{"formula": "monoclinic TaYO4", "sg": "No. 4", "xc": "MACE-MPA-0 (machine-learned potential)", "G_VRH [GPa]": 76.65, "Young's modulus E in the Hill approximation [GPa]": 197.8, "Voigt-Reuss-Hill Poisson ratio ν_VRH": 0.290, "longitudinal wave velocity of the polycrystalline aggregate [km/s]": 5.878, "polycrystalline transverse sound velocity [km/s]": 3.194, "Debye temperature from elastic wave velocities [K]": 459.6, "observed": "TaYO4 (P2/c): Young's modulus = 182 GPa (film, nanoindentation)"}
{"formula": "orthorhombic Bi2CaO4", "sg": "No. 74", "xc": "GGA-PBE", "cell volume per atom [A^3/atom]": 17.5}
{"formula": "rhombohedral ScLiF4", "sg": "No. 166", "case": "+1.5% shear, axes [0001] and [1-100]", "xc": "LAK", "remark": "doubtful", "m_e* [m_e]": 7.39}
{"formula": "orthorhombic RuMn", "sg": "No. 38", "xc": "GGA-PBEsol", "DOS within ~0.4 eV of E_F [states/eV per atom]": 1.072}